Calculated properties

Task: estimate the r2SCAN meta-GGA result for trigonal BiTiRuO6 in P312, trigonal.
Answer: largest local moment 1.54 Bohr magnetons, net magnetization 0.00 T and ferromagnetic stabilization energy relative to the lowest competing magnetic order -32 meV per magnetic atom

Task: estimate the r2SCAN+rVV10 result for trigonal SrCd2Cl6 in P-31m, trigonal.
Answer: shear modulus 12 GPa and E-modulus 33 GPa

Q: What does the RPA on formation and cohesion (on r2SCAN's orbitals) give for hexagonal Tc3Ir in P6_3/mmc, hexagonal?
A: The cohesive energy E_coh from ACFDT-RPA is 7.26 eV per atom and the energy of formation from the elements within the RPA is -0.253 eV per atom.

Task: estimate the r2SCAN meta-GGA result for rhombohedral ScWN3 in R3c, rhombohedral.
Answer: ΔEf -1.10 eV per atom

Q: What does r2SCAN meta-GGA give for the orthorhombic MoMnP(012) surface in Pnma, orthorhombic?
A: The surface energy γ is 1.82 J/m^2.

Q: What does r2SCAN+rVV10 give for BaSeF in Cmce?
A: The bulk elastic modulus is 50 GPa.

Q: What does r2SCAN meta-GGA give for Al2CO in R-3m?
A: The mean atomic volume is 9.9 A^3/atom.

Q: What does r2SCAN meta-GGA give for trigonal Co2Ga3 in P-3m1, trigonal?
A: The bulk elastic modulus is 141 GPa.

Q: What does r2SCAN meta-GGA give for tetragonal DyTi2Ga4 in I4/mmm, tetragonal?
A: The mean atomic volume is 17.6 A^3/atom.

Q: What does r2SCAN+U give for monoclinic CdCrO(AsO4) in C2/c, monoclinic?
A: The D_calc is 5.58 g cm⁻³ and the E_compound − E_competing phases is 34 meV/atom.

Q: What does r2SCAN meta-GGA give for rocksalt ScP?
A: The shear modulus is 70 GPa and the E-modulus is 171 GPa.

Task: estimate the HSE06 hybrid DFT result for SrZn(CO3)2 in R-3.
Answer: calculated direct band gap 6.84 eV

Q: What does r2SCAN+rVV10 give for the monoclinic AgPS3(021) surface in C2/m, monoclinic (remark: perhaps lowered by a distortion)?
A: The surface energy γ is 0.28 J/m^2.

Q: What does r2SCAN meta-GGA give for cubic CdZrF6 in Fm-3m, cubic?
A: The mean atomic volume is 18.9 A^3/atom.

Task: estimate the r2SCAN meta-GGA result for cubic Mo2Fe21C6 in Fm-3m, cubic.
Answer: magnetic moment 1.49 μB per atom

Q: What does r2SCAN+U give for rhombohedral BaMnF6 in R-3m, rhombohedral?
A: The shear modulus is 27 GPa and the E-modulus is 71 GPa.

Task: estimate the diffusion Monte Carlo on cohesion (with LDA's fixed nodes) result for cubic Na3SbTe3 in P2_13, cubic.
Answer: atomisation energy per atom calculated with diffusion QMC 2.66 eV per atom

Task: estimate the HSE06 hybrid DFT result for gamma-Sn3N4.
Answer: magnetic moment 0.00 μB per atom

Q: What does HSE06 hybrid DFT give for monoclinic MnSiO3 in C2/c, monoclinic?
A: The calculated direct band gap is 4.21 eV, the D_calc is 3.70 g cm⁻³ and the E_compound − E_competing phases is 6 meV/atom.
As measured, MnSiO3 (P-1) has a density of 3.6 g/cm³ (293 K).

Q: What does r2SCAN meta-GGA give for the rhombohedral YBi(BO3)2(10-17) surface in R-3, rhombohedral?
A: The surface energy γ is 0.60 J/m^2.

Task: estimate the DFT (PBEsol) result for tetragonal Nb4CoSi in P4/mcc, tetragonal.
Answer: mean atomic volume 15.6 A^3/atom

Task: estimate the r2SCAN meta-GGA result for the (011) surface of Ca2P2Se6 in P21/c.
Answer: surface energy γ 0.23 J/m^2

Task: estimate the r2SCAN meta-GGA result for ThRuSi2 in P21/m.
Answer: bulk elastic modulus 154 GPa

Task: estimate the r2SCAN meta-GGA result for CaSc2F8 in I-42m.
Answer: ΔEf -4.22 eV per atom

Q: What does DFT (PBEsol) give for MgCu2-type PrOs2?
A: The bulk elastic modulus is 211 GPa.

Q: What does DFT (r2SCAN) give for CdVO3 in Pnma (start: r²SCAN)?
A: The Eg (r2SCAN starting point of G0W0) is 0.93 eV.

Task: estimate the r2SCAN meta-GGA result for Zr3Cr2Ga6 in Pmmn.
Answer: bulk elastic modulus 107 GPa

Q: What does r2SCAN+U give for triclinic Cu9(PO4)8 in P-1, triclinic (remark: not an altermagnet)?
A: The spin polarisation of the current along its most favourable direction is 0.00 %, the maximum altermagnetic splitting ΔE_max is 0.00 eV and the mean altermagnetic spin-splitting energy ⟨ΔE⟩ is 0.000 eV.

Q: What does r2SCAN+U give for Cu5V2O10 in P21/c?
A: The mean atomic volume is 11.6 A^3/atom.
When it is measured, the volume is 11.50 Å³/atom (diffraction).

Task: estimate the HSE06 hybrid DFT result for orthorhombic Ca3SiBr2 in Immm, orthorhombic.
Answer: calculated direct band gap 0.86 eV

Q: What does HSE06+D3 give for monoclinic CsC2NS2O4F6 in C2/c, monoclinic?
A: The magnetic moment is 0.00 μB per atom.

Task: estimate the r2SCAN+U result for orthorhombic Li3VF6 in Pna2_1, orthorhombic.
Answer: bulk elastic modulus 61 GPa